DFT results

KGeNO [Pca21], (100) face, t_film = 11.5 Å
functional: DFT-LDA
ionization potential (IP): 4.85 eV

Nb2VCN2 [P3m1], neutral N(i) center, vs. pure elements, 48 atoms/cell
functional: PET-OMat-S (machine-learned potential)
ΔE_f: 3.29 eV

L12 CrPt3
functional: HSE06 hybrid DFT
mean density of states in a window of roughly ±0.4 eV centred on E_F: 0.823 states/eV per atom
DOS spin polarization near E_F: 50.85 %
largest on-site spin moment: 3.392 μB
measured: ordered moment 2.22 μB (for Cr, 300 K, ordered alloy)

MgNi6As3P [P-6m2]
functional: r2SCAN-L
remark: doubtful: it includes the strain energy of another functional's geometry
formation enthalpy: -0.33 eV per atom

ZrTiSb2 [P21], neutral Zr-on-Sb antisite (next to 6 Sb, 3 Ti and 4 Zr), 32-atom cell, from the pure elements
functional: r2SCAN meta-GGA
ΔE_f: 1.41 eV

Nb5VCr2 [C2]
functional: DFT (PBEsol)
speed of sound (longitudinal, polycrystalline): 5.406 km s⁻¹
v_t (polycrystal): 2.045 km s⁻¹
Debye temperature from elastic constants: 277.6 K

HfGeO4 [P-421m], Sb(Ge) center, site fraction 1/4
functional: r2SCAN+D3(BJ)-ATM
substitutional energy: 2.05 eV

Bi4Sb2Se3Te6 [P3m1], neutral Bi(Sb) center (next to 3 Se and 3 Te), 60-atom host supercell
functional: rVV10
theoretical E_LUMO − E_HOMO: 0.115 eV

ordered PbS0.5Se0.5 [Pmmm], neutral Va(Pb) center (next to 4 S and 2 Se), 24-atom host supercell
functional: r2SCAN meta-GGA
theoretical width of the largest electronic gap close to E_F: 0.833 eV
theoretical E_LUMO − E_HOMO: 0.000 eV
measured: undoped PbS0.5Se0.5 (alloy, Fm-3m): band gap 0.33 eV (300 K)

LaAgIn5 [P4/mmm], Sr substituting for La, 1 in 4
functional: r2SCAN+SOC
substitutional energy: 0.77 eV

BaSbO3 [R-3]
functional: DFT (PBEsol)
average electron effective mass: 0.28 m_e

Sc3AsTe3 [P21/m]
functional: SevenNet-0 (machine-learned potential)
formation enthalpy: -1.28 eV per atom

Ir2Sn3 [C2/c], (100) face, t_film = 9.9 Å
functional: HSE06 hybrid DFT
E_vac − E_F: 4.27 eV

Ti2NbZn [P4/mmm], Ta(Nb) center, site fraction 1/8
functional: mBEEF
mean density of states in a window of roughly ±0.4 eV centred on E_F: 0.984 states/eV per atom

Rb2SeF4Br2 [I4/mmm], neutral Va(Se) center, vs. pure elements, 36 atoms/cell
functional: SevenNet-l3i5 (machine-learned potential)
ΔE_f: 2.86 eV

TiVAs [P4/nmm], (100) face, t_film = 8.9 Å
functional: SOGGA
mean density of states in a window of roughly ±0.2 eV centred on E_F: 0.905 states/eV per atom